* CoF2 [P42/mnm]: PBE volume 12.0 Å³ per atom; vs lab value: volume = 11.69 Å³/atom (diffraction)
* spinel CdCr2S4: revPBE+D3 (remark: D3 may have made this false) lattice constant a 10.144 Å; vs lab value: a = 10.21 Å (spinel)
* CaTaO2N [Pmc21]: PBEsol formation energy -2.50 eV per atom
* RbY(TeO3)2 [Pnma]: vdW-DF3-opt2 lattice constant a 13.561 Å, lattice constant b 6.109 Å, lattice constant c 8.424 Å; vs lab value: a = 13.728, b = 6.041, c = 8.632 Å (298 K, diffraction, on the paper's own axes)
* hexagonal C2GeTi3 [P6_3/mmc]: revPBE bulk modulus 168 GPa; vs lab value: bulk modulus = 197 GPa (powder, diamond-anvil X-ray diffraction)
* lawrencite (FeCl2) [R-3m]: PBE0 lattice constant a 3.610 Å, lattice constant c 19.900 Å; vs lab value: a = 3.593, c = 17.58 Å (lawrencite, rhombohedral)
* α-GeTe [R3m]: RPBE lattice constant a 4.259 Å, lattice constant c 11.357 Å; vs lab value: a = 4.16, c = 10.677 Å (powder XRD)
* Ce3Ga3Ge2O10S3 [P-62c]: r²SCAN0 volume 15.5 Å³ per atom